Computed values

r2SCAN+rVV10 gives Cs₄Sb₂O₅(010) in Cm a semilocal EA of 1.78 eV and an IE (semilocal DFT) of 4.85 eV. MS2 gives Mg32Pt16AlSn15 in Fmm2 a total magnetic moment per atom of 0.00 μB/atom. r2SCAN meta-GGA predicts that Mn₃Co₂₀B₆(111) in Fm-3m has a specific surface energy of 2.37 J/m². r2SCAN+rVV10 gives the (20-1) surface of Ga2AlAsTe3 in Cm (remark: may be polar) a specific surface energy of 0.58 J/m². In the lab, CaGaO(BO3) (Ccc2) shows a volume of 13.38 Å³/atom (diffraction). r2SCAN meta-GGA predicts that CaGaO(BO₃) in Ccc2 has a volume per atom of 13.4 A^3/atom. r2SCAN meta-GGA predicts that YHfZr₂N₄ in R3m has a degree of elongation of the equilibrium particle shape of 1, a flatness of the equilibrium crystal shape of 1, a relative area of the most exposed facet family in the Wulff construction of 97 %, a weighted surface energy γ̄ (Wulff shape) of 1.52 J/m², a formation energy at a particle size of 5 nm of -1.773 eV per atom and a sphericity (Wulff construction) of 0.81. r2SCAN meta-GGA predicts that Mg13In3 in Amm2 has a formation energy from the elements of -0.05 eV per atom. r2SCAN meta-GGA predicts that Co₂Ni₁₃ in P-1 has a shear elastic modulus of 108 GPa and a modulus of elasticity in tension of 279 GPa. HSE06 hybrid DFT gives Sc₂TeS₂ in Immm a calculated minimum direct energy gap of 2.13 eV and a calculated band gap with SOC of 1.52 eV. r2SCAN+rVV10 predicts that SrAu₂SiSe₄ in I222 has a total magnetic moment per atom of 0.00 μB/atom. HSE06 hybrid DFT gives scheelite-type silver pertechnetate a calculated minimum direct energy gap of 2.76 eV and a calculated band gap with SOC of 2.50 eV. G0W0 with spin-orbit coupling gives AgZn2AlTe4 in I-42m a calculated band-gap energy of 2.05 eV. r2SCAN meta-GGA gives Mg₂Ag₅In in Pbam a shear elastic modulus of 27 GPa and a modulus of elasticity in tension of 73 GPa. HSE06 hybrid DFT predicts that RbTl₃O₅ in Pnma has a calculated minimum direct energy gap of 1.16 eV. r2SCAN meta-GGA predicts that Sc₂CoGeSi in C2/m has a shear elastic modulus of 78 GPa and a modulus of elasticity in tension of 190 GPa. r2SCAN meta-GGA predicts that V₁₀Ge₃Si₃(131) in Fmm2 has a specific surface energy of 2.13 J/m². r2SCAN meta-GGA gives MnFeAl(11-23) in P6₃/mmc (remark: perhaps lowered by a distortion) a specific surface energy of 1.94 J/m². r2SCAN meta-GGA gives MnFe₄Ga in P3m1 a mean E_vac for a set of vacancies of 1.32 eV. r2SCAN+rVV10 gives the point defect V_Te[0] in NaBiGeTe₃ in P3m1 a change in net spin moment caused by a single vacancy of 0.00 μ_B. r2SCAN meta-GGA predicts that CaNiGe₂(111) in Cmcm (non-spin-polarized) has a work function φ of 4.13 eV. r2SCAN+rVV10 gives ZrSn(BO₃)₂ in R-3 a total magnetic moment per atom of 0.00 μB/atom. r2SCAN+rVV10 predicts that AcHgBi₂ in P4/mmm has a calculated band-gap energy of 0.00 eV. HSE06 with spin-orbit coupling gives InAl₃P₄ in P-43m an Eg (HSE06+SOC) of 2.35 eV, a spin-orbit split-off energy ΔSO (HSE06) of 0.103 eV, a HSE06 spin splitting at the valence band maximum of 0.000 meV, a HSE06 spin-splitting energy ΔE at the CBM of 0.000 meV, a linear spin-splitting coefficient at the conduction band minimum (HSE06) of 0.00 eV Å and a Rashba-like share of the spin pattern at the bottom of the conduction band (HSE06 hybrid functional) of 0.00 %. r2SCAN meta-GGA predicts that BaPtSi₃ in I4mm has a CO adsorption energy (r2SCAN) of -1.12 eV. r2SCAN meta-GGA gives HfWRe(013) in Imma a specific surface energy of 3.21 J/m². RPBE gives Ti4C3O in R-3m (remark: −0.78 eV on another face) a N adsorption energy (RPBE) of -0.34 eV. r2SCAN+rVV10 predicts that CaGeSe₂ in P2₁/c has a hole effective mass in the lightest direction of 0.22 m_e, a maximum eigenvalue of the hole effective-mass tensor of 0.32 m_e, a depth of the highest opposite-spin valence state below the valence band maximum of 0.00 eV and a separation ΔE between the top valence band and the next lower band at the hole band edge of 0.26 eV. r2SCAN+rVV10 gives Zn2Sn2AsP3 in C2 a volume per atom of 23.0 A^3/atom. r2SCAN meta-GGA predicts that HfGeTe4 in Cmc21 has an electron DOS mass of 0.70 m_e, a m*_DOS,h of 0.53 m_e, a ⟨mh*⟩ (r²SCAN) of 0.47 m_e, a smallest vertical gap to the next band up among states near the conduction band edge of 0.00 eV, a minimum directional electron effective mass of 0.35 m_e and a maximum directional electron effective mass of 0.53 m_e. r2SCAN meta-GGA predicts that the (001) surface of SrTi2Nb2O6 in P4/mmm has a specific surface energy of 1.28 J/m². r2SCAN meta-GGA gives NaSr₂Ta₃O₉(01-12) in P-3m1 a work function φ of 2.54 eV. r2SCAN+rVV10 predicts that the (110) surface plane of CaYAlO₄ (CALYO) in I4mm has an IE (semilocal DFT) of 6.63 eV and a semilocal EA of 2.59 eV.